First-principles data

Q: What does PBEsol give for Fe2Co2PtNi3 [P4mm, #99] ([001] axis strained uniaxially by -3%)?
A: The electronic density of states near the Fermi level (within about 0.2 eV) is 0.752 states/eV per atom, the spin polarization near the Fermi level is -52.91 % and the highest spin moment of any atom is 2.881 Bohr magnetons.

Q: What does r²SCAN give for InY2AlN4 [P-4m2]?
A: The average volume per atom is 15 Å^3/atom.

Q: What does PBEsol give for ordered Ga0.5Al0.5Sb [R3m, #160] ([0001] axis strained uniaxially by -2.25%)?
A: The energy relative to the unstrained structure is 4.312 meV atom⁻¹ and the longitudinal stress in uniaxial tension (+) or compression (−) is -2.070 GPa.

Task: estimate the r²SCAN result for Al3As2Sb [I-4m2, #119].
Answer: average volume per atom 25 Å^3/atom

Task: estimate the PBEsol result for SnGeO4 [Cmmm].
Answer: computed energy gap 0.6 eV

Q: What does PET-OMat-S (machine-learned potential) give for SrZrSi2 [Amm2] (-0.5% biaxial strain in the (001) plane)?
A: The average volume per atom is 23 Å^3/atom.

Q: What does PET-OMAD-S (machine-learned potential) give for AgCuO [Cmme] (at 5 GPa)?
A: The lowest optical phonon frequency at Γ (imaginary shown as negative) is 27.32 1/cm.

Q: What does LDA give for TiMo2Si6 [C222, #21]?
A: The formation energy from the elements is -0.6 eV per atom.

Task: estimate the LDA+U result for GdNi5 [P6/mmm, #191] ([11-20] axis strained uniaxially by +1.5%).
Answer: electronic density of states near the Fermi level (within about 0.2 eV) 1.140 states/eV per atom, spin polarization near the Fermi level 16.13 % and highest spin moment of any atom 6.937 Bohr magnetons

Q: What does LDA give for ZrSiC2 [P6_3mc, #186]?
A: The average volume per atom is 13 Å^3/atom.

Task: estimate the PBEsol result for Rb4MoS4 [P-43m].
Answer: highest spin moment of any atom 1.016 Bohr magnetons

Task: estimate the PBE result for zinc-blende gallium(III) antimonide [F-43m, #216].
Answer: GH 28.59 GPa, modulus of elasticity (Hill average) 70.70 GPa, single-crystal elastic constant C11 71.73 GPa, single-crystal elastic constant C12 31.18 GPa, single-crystal elastic constant C44 35.99 GPa and VRH Poisson's ratio 0.236
In experiments on it, the shear modulus is 34.2 GPa (isotropic average of measured elastic constants), the Young's modulus is 88 GPa (zincblende, isotropic polycrystal average), the C11 is 88.39 GPa (298 K, ultrasonic wave velocities), the C12 is 40.4 GPa (ZnS type, single crystal, adiabatic), the C44 is 43 GPa and the Poisson's ratio is 0.3 (sphalerite).

Q: What does PBEsol give for zinc tin nitride (ZnSnN2) [P-6m2, #187] ([1-100] axis strained uniaxially by -1%)?
A: The average lateral strain is 0.363 %.

Task: estimate the PBE result for NaNbO3 [R3m] (+0.75% biaxial strain in the (0001) plane) (remark: doubtful).
Answer: mean NN distance 2.027 Å and d_min(O–first shell) 1.893 Å

Q: What does RPBE give for YGaO3 [R-3, #148] (R-3-ordered, unlike-pair fraction 43%) (remark: doubtful: it includes the strain energy of another functional's geometry)?
A: The formation energy from the elements is -2.5 eV per atom.

Task: estimate the revPBE+D3(BJ) result for an isolated sheet of germanium carbide (GeC) (uniaxial strain of +0.8% parallel to the shortest primitive vector).
Answer: computed energy gap 2.2 eV

Task: estimate the PBEsol result for AgCu3In2 [Amm2, #38].
Answer: formation energy from the elements 0.1 eV per atom

Task: estimate the vdW-DF result for Pb4Sn3Se7 [R-3m] (-1% biaxial strain in the (0001) plane).
Answer: average volume per atom 31 Å^3/atom

Task: estimate the mBJ result for ordered Ge0.2Si0.8 [R3m, #160] ((10-10) biaxial strain, ε = -1%) (remark: doubtful: the run may have ended in a false, metastable or unconverged electronic or spin state).
Answer: harmonic mean of the directional hole effective masses 0.244 m_0

Task: estimate the PBE+D3(BJ) result for Bi3SbSeTe5 [Cm, #8] ((100) biaxial strain, ε = +1%) (remark: doubtful: the gap is so narrow that the bands may be crossed or inverted).
Answer: computed minimum direct energy gap 0.119 eV

Task: estimate the rev-vdW-DF2 result for sodium metaphosphate (NaPO3) [R3m, #160] (lattice fixed to that of AgPO3).
Answer: lowest optical phonon frequency at Γ (imaginary shown as negative) -89.64 1/cm

Q: What does PBEsol give for Mg6WSO12 [R-3, #148]?
A: The single-crystal elastic constant C33 is 248.9 GPa, the single-crystal elastic constant C44 is 84.06 GPa, the VRH Poisson's ratio is 0.275, the longitudinal sound speed in the polycrystalline material is 7.508 km s⁻¹, the polycrystalline shear wave velocity is 4.181 km s⁻¹ and the elastic-constant Debye temperature TD is 640.3 K.

Q: What does GFN1-xTB (tight binding) give for W2Mo2S7Se [Pm, #6] (remark: doubtful: it relaxed to a cell whose proportions differ from the given one's by over 8%)?
A: The average volume per atom is 18 Å^3/atom.

Task: estimate the r²SCAN result for InGaTeSe [Ima2, #46].
Answer: a 6.520 Å, unit cell dimension b 8.401 Å, c-axis length 8.360 Å, density 5.673 g/cm3 and mean NN distance 2.694 Å

Task: estimate the r²SCAN result for BaCoF4 [Cmc2_1, #36] ((001) biaxial strain, ε = +0.5%).
Answer: average volume per atom 15 Å^3/atom
In the lab, unstrained BaCoF4 (Cmc21) shows a volume of 15.02 Å³/atom (diffraction).

Task: estimate the LDA result for ordered Mg3P0.5As1.5 [R-3m, #166].
Answer: formation energy from the elements -0.5 eV per atom

Task: estimate the PBEsol result for RbNbSe3 [Amm2, #38].
Answer: average volume per atom 27 Å^3/atom

Q: What does MACE-MPA-0 (machine-learned potential) give for Zr2CuAuIn [Cmmm, #65]?
A: The K0 is 101 GPa.

Q: What does SevenNet-0 (machine-learned potential) give for Li2PbMgP2O8 [P-3, #147] (remark: without LO-TO splitting)?
A: The highest-frequency Γ mode without LO–TO splitting is 1019 1/cm.

Q: What does HSE06@PBE give for high quartz (silicon(IV) oxide) ([1-100]–[11-20] shear strain: +1.5%)?
A: The computed energy gap is 7.5 eV.
In the lab, unstrained SiO2 (phase not stated) shows a band gap of 9.0 eV (300 K).

Task: estimate the PBE+U result for CdMn2P2O10 [Fddd].
Answer: highest spin moment of any atom 3.620 Bohr magnetons

Q: What does GFN1-xTB (tight binding) give for NbSeS [P-6m2]?
A: The electronic density of states near the Fermi level (within about 0.4 eV) is 1.031 states/eV per atom.